DFT results

PET-OMat-S (machine-learned potential) run on AgCuCl2 [P3m1], -2.4% biaxial strain in the (0001) plane finished: mean atomic volume = 22.4 Å³/atom
rev-vdW-DF2 run on AsCl3 [No. 19], -1% [001] uniaxial strain finished: mean atomic volume = 27.7 Å³/atom
DFT (PBE) run on Pb3ZrTi2O9 [No. 99] finished: mean atomic volume = 14.3 Å³/atom
DFT (r2SCAN) run on Zr3GeO8 [No. 47] finished: mean atomic volume = 12.1 Å³/atom; vs experiment: Zr3GeO8 (I-42m): volume 10.91 Å³/atom (diffraction)
Stillinger-Weber (force field) run on CdZn2S3 [P3m1], -1.2% biaxial strain in the (0001) plane finished: mean atomic volume = 21.1 Å³/atom
DFT (PBE) run on K7MnAs4 [No. 31] finished: mean atomic volume = 33.1 Å³/atom
PET-OMAD-S (machine-learned potential) run on LuAg2 [No. 139] finished: mean atomic volume = 19.7 Å³/atom
PET-OMat-S (machine-learned potential) run on Ba2Zr2V3O12 [No. 148] finished: mean atomic volume = 13.0 Å³/atom
PBEsol+D3 run on CuSbBr4 [No. 10] finished: mean atomic volume = 26.5 Å³/atom
PET-OMat-S (machine-learned potential) run on YIn3N4 [No. 47] finished: mean atomic volume = 13.5 Å³/atom
PET-OMat-S (machine-learned potential) run on NaSb3O9 [No. 191] finished: mean atomic volume = 14.8 Å³/atom
MACE-MPA-0+D3(BJ) (machine-learned potential) run on Mg3CdO4 [Pm-3m] finished: mean atomic volume = 10.6 Å³/atom
r2SCAN+rVV10 run on LiSbO2 [No. 156], at 2 GPa (remark: doubtful: it relaxed to a cell whose proportions differ from the given one's by over 8%) finished: mean atomic volume = 14.9 Å³/atom
DFT-LDA run on FeNiP2Br2 [Pm], at 6 GPa finished: mean atomic volume = 15.4 Å³/atom
GFN1-xTB (tight binding) run on GeSi5N8 [No. 6], -0.5% (010) biaxial strain finished: mean atomic volume = 11.5 Å³/atom
PET-OMAD-S+D3(BJ) (machine-learned potential) run on In2SeS [No. 160], +2.25% (0001) biaxial strain finished: mean atomic volume = 26.7 Å³/atom